Computed values

According to PET-OMAD-S (machine-learned potential), Na4H3Cl [Pm-3m] has a ΔHf of -0.55 eV/atom.

At the MACE-MPA-0 (machine-learned potential) level, TiW₇ [Im-3m] shows a ΔHf of -0.08 eV/atom.

At the r2SCAN level, rock-salt TiC [Fm-3m] (uniaxial strain ε = -1.5% along [111]) shows a c-axis resistivity scaling figure of merit (ρ0λ) of 20.68 10⁻¹⁶ Ω m², a strain energy of 3.128 meV per atom and a σ (uniaxial, tension positive) of -6.657 GPa.

According to GW (G0W0@PBE), InBN₂ [P-4m2] has a computed Eg of 1.59 eV.

At the RPBE level, RuTe2 [Pnnm] (on the lattice of FeTe2) shows a computed Eg of 0.29 eV. Experimentally, unstrained RuTe2 (phase not stated) has a band gap of 0.25 eV.

According to PBEsol, TiWAlC [P-6m2] has a volume of 13.2 Å^3/atom.

According to PBEsol, alpha-KHF2 [I4/mcm] has a ΔHf of -2.33 eV/atom. Experimentally, it has a formation enthalpy of -2.404 eV/atom (298.15 K, evaluated thermochemical table).

At the LDA level, B2 ZrRu [Pm-3m] shows a near-Fermi-level density of states (DOS, window half-width ≈ 0.2 eV) of 0.311 states/eV per atom, an avg. Fermi velocity vF of 6.473 10⁵ m/s, a Hill-averaged shear modulus GH of 89.44 GPa, a Hill Young's modulus EH of 235.6 GPa, a single-crystal elastic constant C11 of 377.9 GPa and a single-crystal elastic constant C12 of 133.4 GPa.

According to PBEsol, tetragonal SiS₂ has a volume of 21.7 Å^3/atom. As measured, SiS2 (I-42d) has a volume of 21.34 Å³/atom (diffraction).

At the PBEsol level, Mo₂TaWN₂ [P4mm] shows a single-crystal elastic constant C33 of 535.0 GPa, a single-crystal elastic constant C44 of 142.9 GPa, a VRH Poisson's ratio of 0.287, a longitudinal wave velocity of the polycrystalline aggregate of 6.433 km/s, a vt (polycrystal) of 3.513 km/s and a ΘD (elastic) of 510.4 K.

According to PBE+D3(BJ), zinc-blende ZnSe [F-43m] has a volume of 22.6 Å^3/atom. When it is measured, the volume is 22.76 Å³/atom (diffraction).

According to SevenNet-l3i5 (machine-learned potential), HfZr₂NbN₄ [I-4m2] has a wavenumber of the lowest-lying optical phonon at the Brillouin zone centre (negative if imaginary) of 106.7 cm^-1.